First-principles data

Crystal & Symmetry & System & Theory & Result & observed \\
\hline
wurtzite CdS & P63mc & +0.8% biaxial strain in the (0001) plane & PBE & out-of-plane strain ε$_{⊥}$ for the (0001) orientation -0.696 % & - \\
Na$_{2}$Mn$_{2}$AsSb & P4mm, No. 99 & - & LAK & maximum atom-resolved spin moment 3.954 μ_B & - \\
Ni$_{3}$Sb & P6$_{3}$/mmc, No. 194 & +1.5% biaxial (0001) strain at constant perpendicular cell length & PBEsol & lowest q = 0 optical phonon frequency ν$_{opt}$ (minus sign if imaginary) 94.06 cm⁻¹ & - \\
GaAlP2 & P-4m2 & - & GFN1-xTB (tight binding) & polycrystalline shear modulus in the Voigt-Reuss-Hill approximation 37.38 GPa; Young's modulus (Voigt–Reuss–Hill average) 95.14 GPa; c$_{11}$ 126.2 GPa; c$_{12}$ 31.21 GPa; c$_{13}$ 52.17 GPa; c$_{33}$ 104.2 GPa & - \\
InI$_{3}$O$_{9}$ & P6$_{3}$, No. 173 & - & PBE & calculated minimum direct band gap 3.447 eV & - \\
L12 TiPd$_{3}$ & - & - & LDA & avg. Fermi velocity v$_{F}$ 2.365 10⁵ m/s & - \\
calcite-type ZnCO$_{3}$ & - & - & PBEsol & static relative permittivity 10.3 & static permittivity = 9.58 (powder, coaxial line at 900 MHz) \\
Cu$_{2}$GaAlS$_{4}$ & I-4, No. 82 & - & MACE-MPA-0 (machine-learned potential) & formation enthalpy -0.71 eV/atom & - \\